fluorite-type AuGa2 by revPBE+D3 → bulk modulus B 86 GPa
ammonium chloride phase III by HSE06+D3 → atomic volume 9 Å^3/atom
Ni3Sn-type Sc3In by RPBE → site-resolved spin magnetic moment of Sc 0.38 Bohr magnetons; vs expt.: ordered moment = 0.045 μB (for Sc, zero-field magnetization extrapolated to T = 0)
cubic gallium antimonide, on the r2SCAN+rVV10 structure by r²SCAN with spin-orbit coupling (remark: by independent particles and with the shift to HSE06's gap, at long wavelengths) → refractive index (RI) 3.73, birefringence δ 0.000; vs expt.: refractive index = 3.8 (optical region)
CsCl-type TmCd (space group Pm-3m) by B3LYP → second-order elastic constant C33 81.0 GPa, second-order elastic constant C44 45.8 GPa, second-order elastic constant C66 45.8 GPa
cubic aluminum arsenide by PBE → formation enthalpy -0.5 eV atom⁻¹; vs expt.: formation enthalpy = -120 kJ/mol
α-VIr by vdW-DF2 → site-resolved spin magnetic moment of V 0.00 Bohr magnetons
D022 VPt3 by r2SCAN (remark: in its own antiferromagnetic order) → net spin moment 0.0 μB per atom; vs expt.: saturation moment per atom = 0.025 μB (4.2 K, high-field magnetization to 150 kOe)